r2SCAN gives the (10-11) surface of GeBi2Se2Te2 in R-3m (3.6 Å film) a theoretical band gap Eg of 0.29 eV. HSE06@PBE predicts that the (11-20) rhombohedral Ca2NCl surface in R-3m, No. 166 (10.9-Å-thick slab) has a theoretical band gap Eg of 2.21 eV. Experimentally, SnSSe (alloy, P-3m1) has a band gap of 1.59 eV (nanostructure, diffuse reflectance). PBE+D3(BJ) predicts that Janus SnSSe has a theoretical band gap Eg of 0.76 eV. HSE06@PBE gives a two-dimensional crystal of monoclinic Li3AlGa2S6 in C2, No. 5 (3-layer-thick film) a theoretical band gap Eg of 3.05 eV.